{"compound": "luzonite-type InGa3N4", "method": "PET-OMAD-S (machine-learned potential)", "formation enthalpy [eV per atom]": -0.42}
{"compound": "Al1 Cd1 In1 Se3 Te1", "space_group": "P1", "system": "+3.6% uniaxial deformation along [100]", "method": "PBEsol", "frequency of the lowest Γ-point optical mode (negative values denote imaginary frequencies) [cm-1]": 53.61}
{"compound": "C2 Cs1 Cu1", "space_group": "P4_2/mmc", "system": "under uniaxial strain of +1.5% in the [110] direction, other dimensions fixed", "measured": "unstrained C2 Cs1 Cu1 (P42/mmc): highest zone-centre phonon = 1945 cm⁻¹ (powder, Raman)", "method": "r2SCAN", "remark": "without LO-TO splitting", "highest optical phonon frequency at Γ [cm-1]": 1961}
{"compound": "B1 C4 Cu1 N4", "space_group": "P-43m", "system": "-1.5% uniaxial deformation along [001]", "method": "r2SCAN", "ΔE vs. the undeformed cell [meV atom⁻¹]": 0.142, "uniaxial stress (tension positive) [GPa]": -0.190}
{"compound": "Be1 S1 Se1 Te2 Zn3", "space_group": "Pmm2", "method": "r2SCAN", "hole eff. mass (directional harmonic avg.) [m0]": 0.295, "frequency of the highest optical mode at Γ in the computed cell [cm-1]": 475.5, "ΔE_mix vs. Pmm2 BeZn3SeTe3 and Pmm2 BeZn3SeS3 [meV atom⁻¹]": 35.28}
{"compound": "C3 Ge4 Sn1", "space_group": "P3m1", "method": "HSE06", "V/N [A^3/atom]": 15.6}
{"compound": "Co1 N1 Ni2 Ti1", "space_group": "P4/mmm", "method": "PBEsol", "remark": "doubtful", "theoretical band gap Eg [eV]": 0.00}
{"compound": "θ-Al2O3", "space_group": "C2/m", "measured": "Al2O3 (R-3c): electronic permittivity = 3.1 (single crystal, 300 K); Al2O3 (phase not stated): refractive index = 1.76 (at 500 nm, bulk)", "method": "BLYP", "ε∞ (isotropic average)": 3.044, "mean long-wavelength refractive index": 1.745}